First-principles data

Ge₇Si (Cmm2, orthorhombic) / GGA-PBE / cell volume per atom: 24.0 Å^3/atom
Ni4SiGe3 (Pm), +1% biaxial strain in the (001) plane / GGA-PBE / lattice parameter along the a axis: 5.404 Å / cell length b: 3.479 Å / c: 5.736 Å / density: 7.405 g/cm³ / average nearest-neighbor distance: 2.343 Å / shortest Ge–neighbor distance in the first coordination shell: 2.352 Å
beta-Sn₃N₄ / GGA-PBEsol / bulk modulus B_0: 115 GPa [lab value: Sn3N4 (γ, spinel, Fd-3m): bulk modulus 149 GPa (equation of state)]
TaSn3Se8 (P2/m), -1% biaxial strain in the (010) plane / r²SCAN+D3(BJ) / electronic DOS in a window of about ±0.4 eV centered on the Fermi energy: 0.183 states/eV per atom / E(ε) − E(0): 1.418 meV atom⁻¹ / mean in-plane stress (negative in compression): -0.839 GPa
GaSc₃O₆ (R3, rhombohedral) / HSE / calculated bandgap: 6.14 eV
Zr3N (R-3c), -2.25% biaxial strain in the (0001) plane / GGA-PBEsol / lattice parameter along the a axis: 5.485 Å / c: 15.85 Å / density: 6.939 g/cm³ / average nearest-neighbor distance: 2.231 Å / shortest N–neighbor distance in the first coordination shell: 2.231 Å / maximum first-shell bond length around nitrogen: 2.231 Å
SrAs2O6 (P-31m), on the lattice of CaAs2O6 / r²SCAN / bulk modulus B_0: 178 GPa
Ba₂CrV₂O₉ (P2₁, monoclinic) / PBE+U / lattice parameter along the a axis: 8.565 Å / cell length b: 5.895 Å / c: 9.433 Å / cell angle beta (conventional cell): 114.0 °
InI3 (P21/c), +3% biaxial strain in the (001) plane / LDA / calculated bandgap: 1.74 eV [lab value: unstrained InI3 (P21/c): band gap 2.71 eV (powder, diffuse reflectance)]
VFeP₂S₆ (C2, monoclinic) / GGA-PBEsol / calculated bandgap: 0.22 eV
2H-WSe₂ (P6₃/mmc, hexagonal) / rev-vdW-DF2 / lattice parameter along the a axis: 3.302 Å / c: 13.10 Å / density: 9.178 g/cm³ / average nearest-neighbor distance: 2.546 Å [lab value: a = 3.286 Å (2H), density 9.32 g/cm³]
NbSSe, 2D slab, +1.5% uniaxial strain in its plane, at right angles to a shortest lattice vector, other dimensions held / RPBE+SOC (remark: doubtful) / vacuum work function: 5.55 eV
Sc₃GaAlN₅ (R3m, rhombohedral) / HSE03 / calculated smallest direct gap: 2.559 eV
cubic BaCl₂, -0.75% uniaxial strain along [001] / PET-MAD-S 1.6 (machine-learned potential) / E(ε) − E(0): 0.218 meV atom⁻¹ / applied uniaxial stress (σ > 0 for tension): -0.298 GPa
low cristobalite (SiO₂) / LDA / calculated smallest direct gap: 5.860 eV [lab value: SiO2 (P42/mnm): optical gap 8.75 eV (single crystal, 290 K, optical absorption threshold)]
BaFe₂P₂I₂ (Immm, orthorhombic) / GGA-PBEsol (remark: doubtful) / electronic DOS in a window of about ±0.2 eV centered on the Fermi energy: 0.379 states/eV per atom / spin polarisation near the Fermi level: 1.31 %